formula; space group; case; functional; remark; result; measured
Au3CuIn; P21/c; (110) surface, 8.7 Å film; HSE06; -; density of states within about 0.2 eV of the Fermi level 0.259 states/eV per atom; -
tetragonal ScZrRh₂; P4/mmm, No. 123; Nb_{Sc}, 1 out of 8; PBEsol; -; density of states within about 0.4 eV of the Fermi level 0.720 states/eV per atom; -
trigonal GaBAs₂; P3m1, No. 156; Zn_{Ga}, 1 out of 9; r2SCAN; doubtful; substitution energy 0.11 eV; -
hexagonal Ag₃Zn₃In(0001) surface; P6₃/m, No. 176; slab thickness = 11.6 Å; PBEsol; -; work function 4.56 eV; -
hexagonal Ba₂Cu₆P₃; P6̄2m, No. 189; -; PBEsol; -; volume 19.0 Å³/atom; -
orthorhombic LaFeAl₄; Pmma, No. 51; -; SevenNet-l3i5 (machine-learned potential); -; volume 18.2 Å³/atom; -
La2FeZnC; P4/mmm; -; MACE-MPA-0 (machine-learned potential); -; "elastic constant C44 24.34 GPa; Poisson's ratio (Hill average) 0.303"; -
Heusler YPd₂Sn(110) surface; -; slab thickness = 9.5 Å; HISS; doubtful: it includes the strain energy of another functional's geometry; surface energy 1.11 J/m2; -
cubic Hf₃VC₄; Pm3̄m, No. 221; Y_{Hf}, 1 out of 12; BEEF-vdW; doubtful: it includes the strain energy of another functional's geometry; substitution energy 2.03 eV; -
orthorhombic Mg₃VO₄; Cmmm, No. 65; Cr_{V}, 1 out of 4; PBEsol+DMFT; -; "largest lasting moment of a d shell in the paramagnet 3.871 μB; largest instantaneous moment of a d shell 3.917 μB"; -
orthorhombic Ba₂MgAs₂(100) surface; Cmc2₁, No. 36; slab thickness = 4.5 Å; PBEsol; -; ionization potential 2.55 eV; -
AgCd2GaS4; Pmn21; Pb substituting for Ga, 1 in 4; r2SCAN; -; "theoretical widest gap near the Fermi level 0.753 eV; theoretical gap between filled and empty levels 0.106 eV"; undoped AgCd2GaS4 (Pmn21): band gap = 2.28 eV (single crystal, 297 K, optical absorption edge)